DFT results

Compound  Symmetry  measured  Functional  Remark  Result
CrNaSe  No. 129  -  DFT (r2SCAN)  -  largest local moment 3.74 μ_B; saturation magnetization 0.00 T; lowest energy among non-FM spin configurations, referenced to FM -534 meV per magnetic atom
Fe2Ba2O5  No. 123  BaFeO2.5 (monoclinic vacancy-ordered perovskite, P21/c): ordered moment = 4.2 μB (for Fe, 300 K, neutron powder diffraction)  r2SCAN+U  -  largest local moment 3.72 μ_B; saturation magnetization 0.00 T; lowest energy among non-FM spin configurations, referenced to FM -286.9 meV per magnetic atom
Mn4NaAsSe3  No. 25  -  DFT (r2SCAN)  -  largest local moment 4.03 μ_B; saturation magnetization 0.00 T; lowest energy among non-FM spin configurations, referenced to FM -429 meV per magnetic atom
Fe3Te  No. 129  -  r2SCAN+rVV10  the magnetic order is undecided  largest local moment 2.92 μ_B; saturation magnetization 1.37 T; magnitude of the spin polarization at the Fermi level 47 %; lowest energy among non-FM spin configurations, referenced to FM 2 meV per magnetic atom